According to HSE06@PBE, CdTeMoO₆ (P-42₁m) has a calculated band gap of 4.52 eV. As measured, it has a band gap of 3.59 eV (tetragonal).
According to GGA-PBEsol, AlScGaInO₆ (R3) (under uniaxial strain of +1% in the [0001] direction, other dimensions fixed) has a mean distance to the nearest neighbour of 1.972 Å, a shortest distance from Ga to its first shell of neighbours of 1.969 Å and a longest distance from Ga to its first shell of neighbours of 2.123 Å.
According to SevenNet-0 (machine-learned potential), NbTaK₂O₆ (Amm2) has a formation energy of -2.59 eV/atom.
At the GGA-PBE level, paraelectric LiNbO3 (R-3c) shows a calculated band gap of 2.54 eV. Measurements on LiNbO3 (R3c) find an optical gap of 3.95 eV (taking the gap as indirect, at an unstated temperature, by optical absorption, on a near-stoichiometric single crystal).
According to LDA, ZrSe (P6₃/mmc) (in the unit cell of ZrTe) has a lowest optical phonon at the zone centre (negative if imaginary) of 117.0 cm⁻¹.
At the RPBE level, an isolated sheet of GeAs₂STe₃ (remark: doubtful) shows an ionization energy of 4.68 eV.
At the GGA-PBEsol level, MgAgZnSn (F-43m) shows a calculated band gap of 0.00 eV.
According to rSCAN, B2 CoAl (Pm-3m) (at 6 GPa) has a density of states within about 0.2 eV of the Fermi level of 0.327 states/eV per atom, a mean Fermi velocity of 3.117 10⁵ m/s, a Drude plasma energy (mean over directions) of 3.941 eV and a resistivity times mean free path, ρλ (mean over directions) of 18.79 10⁻¹⁶ Ω m².
According to r²SCAN, Mo3ReS8 (P-6m2) (at 1.5 GPa) has a density of states within about 0.4 eV of the Fermi level of 0.239 states/eV per atom.
According to AM05, W₆Ta (C2/m) (biaxially strained by -1.2% in the (001) plane) (remark: doubtful: the k-mesh, or the interpolation on it, may be too coarse) has a density of states within about 0.2 eV of the Fermi level of 0.397 states/eV per atom.
At the PBE+U level, Pt₆GdLiO₈ (Pm-3) shows a lattice constant a of 5.840 Å.
According to GGA-PBE, chromous orthosilicate (Fddd) (under uniaxial strain of +3% in the [001] direction, other dimensions fixed) has a net magnetic moment of 0.00 μB/atom.